Simulation summary

Formula & Space group & Functional & Result & observed \\
\hline
Al4Si3Sr2Zn & P-4m2, tetragonal & DFT (r2SCAN) & EFG tensor eigenvalue V_zz for Sr -0.98 ×10²¹ V/m²; asymmetry parameter of the electric field gradient at Sr 0.71; size of the Sr NMR quadrupolar coupling C_Q 7.23 MHz; highest-frequency Sr NQR line 1.15 MHz; EFG tensor eigenvalue V_zz for Zn -5.45 ×10²¹ V/m²; asymmetry parameter of the electric field gradient at Zn 0.00 & - \\
hexagonal close-packed Zr & - & DFT (r2SCAN) & EFG tensor eigenvalue V_zz for Zr 4.63 ×10²¹ V/m²; asymmetry parameter of the electric field gradient at Zr 0.00; size of the Zr NMR quadrupolar coupling C_Q 19.7 MHz; highest-frequency Zr NQR line 5.91 MHz & quadrupole coupling = 18.7 MHz (for Zr, for ⁹¹Zr, at 4.2 K, by nuclear magnetic resonance, on a polycrystal) \\
FeHfSi & P-62m, hexagonal & DFT (r2SCAN) & EFG tensor eigenvalue V_zz for Hf -2.53 ×10²¹ V/m²; asymmetry parameter of the electric field gradient at Hf 0.43; size of the Hf NMR quadrupolar coupling C_Q 206 MHz; highest-frequency Hf NQR line 43.4 MHz; EFG tensor eigenvalue V_zz for Fe -1.89 ×10²¹ V/m²; asymmetry parameter of the electric field gradient at Fe 0.43 & - \\
Cu2NaNbS4 & Ama2, orthorhombic & DFT (r2SCAN) & EFG tensor eigenvalue V_zz for Na 0.179 ×10²¹ V/m²; asymmetry parameter of the electric field gradient at Na 0.72; size of the Na NMR quadrupolar coupling C_Q 0.450 MHz; highest-frequency Na NQR line 0.244 MHz; EFG tensor eigenvalue V_zz for Nb -4.03 ×10²¹ V/m²; asymmetry parameter of the electric field gradient at Nb 0.18 & - \\